DFT results

We ran r2SCAN+rVV10 on CaAgI3 (R-3c, No. 167) and found that its V/N is 37.6 A^3/atom.
We ran r2SCAN+rVV10 on RbRhSe2 (R-3m, No. 166) and found that its computed bandgap energy is 1.03 eV.
When SbCl3 (P63/mmc, No. 194) is calculated with r2SCAN+D4, the computed bandgap energy is 2.94 eV.
When LaOBr3 (Cmc21) is calculated with HSE06, the computed bandgap energy is 2.61 eV.
When Ca4Ga3Si5 (Pmm2, No. 25) (wavelength: 555, thickness: 10) is calculated with PBEsol, the yellowness (b*) is -3, the C*_ab is 5, the fraction of incident solar radiation absorbed by a flat surface is 48 %, the T_vis (daylight, 10 nm thick film) is 28 %, the width of the energy window where the principal components of Re ε differ in sign is 0.00 eV and the absolute reflectance anisotropy between polarizations at 555 nm is 18 points.
We ran r2SCAN+rVV10 on PbSnCl4 (P21/m, No. 11) and found that its V/N is 25.9 A^3/atom.
When Ti4CN3 (Pm-3m, No. 221) is calculated with r2SCAN, the V/N is 9.6 A^3/atom.
We ran r2SCAN+rVV10 on RaBaBi (Imm2, No. 44) and found that its V/N is 46.6 A^3/atom.
We ran r2SCAN+D4 on AlI2Cl (Cmc21, No. 36) and found that its V/N is 40.2 A^3/atom.
When Li5AuN2 (P-3m1, No. 164) is calculated with HSE06, the computed lowest direct bandgap is 1.61 eV.
We ran r2SCAN on LiGa(TeO3)2 (P21/c) and found that its formation energy from the elements is -1.47 eV per atom.
We ran r2SCAN on ilmenite-type MgGeO3 and found that its minimum vertical gap E_g,dir of the model's initial r²SCAN bands is 5.05 eV. Measurements on MgGeO3 (Pbca) find an optical gap of 5.68 eV (polycrystal, 295 K, diffuse reflectance).
When ZnC2 (P-3m1) is calculated with LDA, the formation energy from the elements is 0.06 eV per atom.
We ran r2SCAN on Fe2RhPt (I4/mmm) and found that its maximum on-site magnetic moment is 3.34 Bohr magnetons, its μ_0M_s is 0.00 T, its absolute spin polarisation at the Fermi level is 0.0 % and its E(lowest non-FM order) − E(FM) is -38 meV per magnetic atom.
We ran r2SCAN, from the Fermi surface on MgCoGe (P4/nmm, No. 129) and found that its mean plasma frequency is 4.54 eV.
We ran r2SCAN on Co2GeSi (P21) and found that its formation energy from the elements is -0.22 eV per atom.
We ran r2SCAN on MoI4F2 (I4/mmm, No. 139) and found that its minimum plasma energy over polarizations is 0.37 eV, its fraction of incident solar radiation absorbed by a flat surface is 69 %, its plasmonic FOM (−Re ε/Im ε) at 633 nm is 0.00, its reflectance at 633 nm is 26 % and its T_vis (daylight, 10 nm thick film) is 65 %.
When spinel MgIn2S4 is calculated with r2SCAN, the V/N is 22.5 A^3/atom. When it is measured, the volume is 21.80 Å³/atom (diffraction).
We ran r2SCAN on SrCu2Ga (R-3m, No. 166) and found that its minimum plasma energy over polarizations is 2.47 eV, its fraction of incident solar radiation absorbed by a flat surface is 33 %, its plasmonic FOM (−Re ε/Im ε) at 800 nm is 1.16, its reflectance at 800 nm is 78 %, its T_vis (daylight, 10 nm thick film) is 53 % and its absolute reflectance anisotropy between polarizations at 800 nm is 21 points.
We ran r2SCAN, Reuss's bound at 300 K on Pt2AlTaO8 (Imm2, No. 44) and found that its r2SCAN-calculated K_Reuss at room temperature is 237.7 GPa.
We ran HSE06 on ilmenite-type MgSnO3 and found that its computed lowest direct bandgap is 4.82 eV, its ρ is 5.64 g/cm³ and its ΔE vs. competing phases is 15 meV atom⁻¹.
When AgScS2 (Fd-3m, No. 227) is calculated with HSE06, the computed bandgap energy is 2.36 eV.
When RbSnBr3 (Imma, No. 74) is calculated with r2SCAN+rVV10, the net magnetization is 0.00 μ_B/atom.
When LuRu (Pm-3m, No. 221) is calculated with r2SCAN, the V/N is 18.2 A^3/atom. In the lab, it shows a volume of 18.45 Å³/atom (diffraction).
We ran r2SCAN on Ag2SrSnS4 (I222, No. 23) and found that its conduction-band effective mass is 0.32 m0.
We ran r2SCAN on Ni3Al4 (P4/mmm, No. 123) and found that its V/N is 13.1 A^3/atom.
When Sb2Po2Te (P-3m1) is calculated with r2SCAN+rVV10, the V/N is 34.5 A^3/atom.
We ran r2SCAN with independent particles and HSE06's gap, at 589 nm on SnTaNF4 (P4, No. 75) and found that its birefringence at 589 nm (if below the direct band gap) is 0.441 and its refractive index n at 589 nm (below the direct band gap) is 1.96.
We ran r2SCAN on La2OsAl3 (R-3m) and found that its formation energy from the elements is -0.43 eV per atom.
When Cs2SrH2F2 (Pbam, No. 55) is calculated with r2SCAN+rVV10, the highest Γ-point phonon frequency without LO–TO splitting is 970 cm-1, the ratio of strongest-line to total infrared intensity (I_max/I_tot) is 30 %, the integrated molar absorption coefficient of the strongest IR line is 1892 km/mol per formula unit and the total integrated infrared absorption intensity per unit volume is 37.35 km/mol per Å³.
When LuCuSi (P63/mmc) is calculated with r2SCAN, the width of the energy window where the principal components of Re ε differ in sign is 0.17 eV, the C*_ab is 22, the color coordinate L* is 80, the a* is 1, the yellowness (b*) is 22 and the minimum plasma energy over polarizations is 2.57 eV.
When CaSi2H4I2 (C2/m) is calculated with r2SCAN, the m_h* along the heaviest direction is 21.9 m0, the vertical energy spacing from the valence band edge to the next band below is 0.33 eV, the minimum interband spacing to the next-higher band over near-edge electron states is 0.45 eV, the minimum energy spacing between the highest and second-highest valence bands near the band edge is 0.25 eV and the r2SCAN hole effective mass averaged in the layer plane is 0.36 m0.